Calculated properties

Calculations on a neutral P vacancy defect in NaGeP (R3m) (48 atoms/cell) with B3LYP (remark: doubtful) yield a theoretical widest gap in the density of states around EF of 0.448 eV, a theoretical ε(lowest unoccupied) − ε(highest occupied) of 0.448 eV and a total magnetization of the cell of 1 Bohr magnetons.
With N12-SX, we obtain for a neutral Ga vacancy defect (next to 2 As and 2 P) in In2Ga2P3As (Amm2) (32 atoms/cell) (remark: doubtful: a hybrid seldom loses a moment, so this one has probably kept a false state from its start) a theoretical widest gap in the density of states around EF of 1.257 eV, a theoretical ε(lowest unoccupied) − ε(highest occupied) of 0.000 eV, a total magnetization of the cell of 0.000 Bohr magnetons and a maximum spin magnetic moment on a single atom of 0.000 Bohr magnetons.
With HSE06+D3(BJ), we obtain for a Sb-on-Se substitution (site 1 of 5) in HfSSe (P1) (1 out of 10) a theoretical widest gap in the density of states around EF of 0.274 eV and a theoretical ε(lowest unoccupied) − ε(highest occupied) of 0.000 eV.
Calculations on Pb4S2SeTe (R-3m) with DD-RSH-CAM yield a theoretical widest gap in the density of states around EF of 0.694 eV and a theoretical ε(lowest unoccupied) − ε(highest occupied) of 0.694 eV.
Measurements on undoped NiMoO4 (C2/m) find an optical gap of 2.81 eV (powder, UV-Vis diffuse reflectance). With HSE06, we obtain for a Mn-on-Ni substitution (site 1 of 2) in α-NiMoO4 (1 out of 4) a theoretical widest gap in the density of states around EF of 2.351 eV, a theoretical ε(lowest unoccupied) − ε(highest occupied) of 2.351 eV, a total magnetization of the cell of 11 Bohr magnetons and a maximum spin magnetic moment on a single atom of 4.001 Bohr magnetons.
With M08-SO, we obtain for Be substituting for Mg in Mg2HgZnSe4 (I-42m) (1 in 8) a theoretical widest gap in the density of states around EF of 3.710 eV and a theoretical ε(lowest unoccupied) − ε(highest occupied) of 3.710 eV.
Calculations on LiLaC2N4 (P21/m) with HISS yield a theoretical widest gap in the density of states around EF of 4.771 eV and a theoretical ε(lowest unoccupied) − ε(highest occupied) of 4.771 eV.
Calculations on Cr9LiSi17 (C2) with PBEsol yield a theoretical widest gap in the density of states around EF of 0.304 eV and a theoretical ε(lowest unoccupied) − ε(highest occupied) of 0.000 eV.
Calculations on an Al-on-Bi substitution in Bi2O2Se (I4/mmm) (1 out of 10) with HSE06 yield a theoretical widest gap in the density of states around EF of 1.514 eV and a theoretical ε(lowest unoccupied) − ε(highest occupied) of 1.514 eV.
With RS-DDH, we obtain for Cu3PS4 (I-42m) a theoretical widest gap in the density of states around EF of 1.998 eV and a theoretical ε(lowest unoccupied) − ε(highest occupied) of 1.998 eV.
In the lab, undoped MgSiP2 (chalcopyrite, I-42d) shows a band gap of 2.34 eV (UV-vis-NIR transmittance). Calculations on Ge substituting for P in chalcopyrite MgSiP2 (I-42d) (1 in 20) with r2SCAN yield a theoretical widest gap in the density of states around EF of 0.704 eV and a theoretical ε(lowest unoccupied) − ε(highest occupied) of 0.704 eV.
With SOGGA11-X, we obtain for a P-on-O substitution (site 10 of 10) in BaTa6O16 (Amm2) (doped with 6.25% phosphorus) a theoretical widest gap in the density of states around EF of 3.574 eV, a theoretical ε(lowest unoccupied) − ε(highest occupied) of 3.574 eV, a total magnetization of the cell of 1 Bohr magnetons and a maximum spin magnetic moment on a single atom of 0.370 Bohr magnetons.